[HSE06] barium disulfide (BaS2) (No. 71), biaxial ε∥ = +1.2%, (010) plane (remark: without LO-TO splitting): highest-frequency Γ mode without LO–TO splitting = 504 1/cm; vs measured: BaS2 (C2/c): highest zone-centre phonon = 474 cm⁻¹ (nanostructure, Raman)
[PET-OMat-S (machine-learned potential)] LuGa4AlP6 (P3m1): V/N = 22.2 Å³/atom
[r2SCAN] NbCu2Zn3 (P4/mmm): DOS near EF (about ±0.2 eV) = 0.357 states/eV per atom, polarization-averaged intraband plasma energy = 6.360 eV, in-plane Drude plasma frequency = 6.795 eV, Drude plasma frequency for light polarized along c = 5.386 eV, bulk resistivity × MFP, directional mean = 9.802 10⁻¹⁶ Ω m², ab-plane ρ × λ = 8.759 10⁻¹⁶ Ω m²
[PET-OMat-S (machine-learned potential)] ordered Sr0.5Ca0.5Sb2 (No. 2), biaxial ε∥ = -1%, (001) plane: V/N = 30.6 Å³/atom
[PBEsol] InScK2I4Br2 (No. 2): formation energy = -1.45 eV/atom
[PBEsol] silver cadmium indium sulfide (AgCd2InS4) (No. 121) (remark: without LO-TO splitting): highest-frequency Γ mode without LO–TO splitting = 306 1/cm
[PBEsol] W6B3C (No. 38): lowest Γ-point phonon frequency excluding acoustic modes (imaginary reported as negative) = 82.59 1/cm
[LDA] HP1-SiS2 (P21/c), at 4 GPa: V/N = 18.6 Å³/atom; vs measured: SiS2 (I-42d) at ambient pressure: volume = 21.34 Å³/atom (diffraction)
[MACE-MPA-0+D3(BJ) (machine-learned potential)] RbCsH4As2 (No. 6) (remark: without LO-TO splitting): highest-frequency Γ mode without LO–TO splitting = 2033 1/cm
[PET-OMAD-S (machine-learned potential)] Ti2TaMo3 intermetallic (No. 65): lowest Γ-point phonon frequency excluding acoustic modes (imaginary reported as negative) = 114.4 1/cm
[r2SCAN+D4] CsNaPH (P3m1), at 2 GPa: lowest Γ-point phonon frequency excluding acoustic modes (imaginary reported as negative) = 104.2 1/cm, average ε∞ = 4.343, n∞ (orientational average) = 2.084
[TASK] SrZnNBr (R-3m) (remark: doubtful): hole effective mass (harmonic mean over directions) = 5.835 m0
[TASK] sodium zinc phosphide (NaZnP) (No. 194): electron band mass = 0.56 m0
[HISS] potassium lithium niobium oxide (KLiNb2O6) (No. 146): calculated energy gap = 4.78 eV
[r2SCAN] ZrMg2Ga intermetallic (No. 139), lattice fixed to that of ZrIn2Ga: DOS near EF (about ±0.2 eV) = 0.987 states/eV per atom, mean magnitude of the group velocity on the Fermi surface = 3.358 10⁵ m/s
[HSE06] Sc2FeRuIn2 intermetallic (No. 38), +1.2% axial strain in the [100] direction: V/N = 17.8 Å³/atom